DFT results

formula, symmetry, method, remark, V/N [Å3/atom], experimental value
Fe, Fm-3m, PBEsol, doubtful, 9.8, "Fe (Im-3m): volume = 11.64 Å³/atom (10 K, diffraction)"
YCN, C2/m, PBEsol, -, 13.7, -
Pd-Ir-Co compound PdIr3Co12, P-6m2, SevenNet-l3i5 (machine-learned potential), -, 12.2, -
Ta-W-Mo compound Ta3WMo2, Amm2, EAM (force field), -, 16.7, -
PbHgTe2 (lead mercury telluride), P3m1, PET-MAD-S 1.6+D3(BJ) (machine-learned potential), -, 38.2, -
RbW2O6, Fd-3m, PBEsol, -, 15.3, -
indium antimonide (InSb), -, PBE, -, 37.0, volume = 33.85 Å³/atom (diffraction)
Pd-Ag compound PdAg2, Immm, EAM (force field), -, 16.1, -
Pt-Pd compound Pt4Pd, C2/m, PET-MAD-S 1.6 (machine-learned potential), -, 15.3, -
SiGe7, P-43m, GFN1-xTB (tight binding), -, 24.0, -
InGaSe2 (indium gallium selenide), R3m, PBE+D3(BJ), -, 26.7, -
InGaAl2As2Sb2, Fmm2, PBE, -, 28.1, -
Ca5CdO6 (calcium cadmium oxide), P2/m, revPBE+D3(BJ), -, 13.7, -
Al5PAs4, R3m, PET-OMat-S (machine-learned potential), -, 23.0, -
Sb2S3, Pnma, PBE+D3(BJ), -, 23.4, volume = 24.30 Å³/atom (diffraction)
Ba3B6Sn2O16, P-1, MACE-MPA-0 (machine-learned potential), -, 13.0, -
Zn3CdO4 (zinc cadmium oxide), Pm-3m, optB88-vdW, -, 11.0, -
TiPdGe, P-62m, r2SCAN, -, 15.6, "volume = 15.52 Å³/atom (293 K, diffraction)"
Ba4TiNbSn2O12, I4/mmm, PBEsol, -, 13.8, -
cubic BTO, -, PBE, -, 13.0, volume = 12.87 Å³/atom (diffraction)
Sr, Im-3m, LDA, -, 46.3, Sr (Fm-3m): volume = 56.32 Å³/atom (diffraction)
Fe-Co compound Fe3Co, Cmmm, PET-OMat-S (machine-learned potential), -, 11.5, -
Sc3In2N5 (scandium indium nitride), I4/mmm, PBEsol, -, 11.8, -
WRuAl, P-62m, PET-OMat-S (machine-learned potential), -, 14.9, -
GeSiCSn, R3m, PBE, -, 19.5, -
KAlTe2, I4/mcm, PET-MAD-S 1.6 (machine-learned potential), -, 32.5, -
SbGa2P2As, Imm2, PET-OMAD-S (machine-learned potential), -, 22.2, -
D019 WCo3, P63/mmc, MACE-MPA-0 (machine-learned potential), -, 11.6, volume = 11.69 Å³/atom (diffraction)
Mn-Ir compound Mn3Ir, P63/mmc, SevenNet-l3i5 (machine-learned potential), -, 11.8, -
PtPdSi (platinum palladium silicide), C2/m, PBEsol, -, 15.2, -
Ag4Pb2HfSnSe8, C2, PBE, -, 31.1, -
K2TaBiO6 (potassium tantalum bismuth oxide), Fm-3m, PBE, -, 14.0, -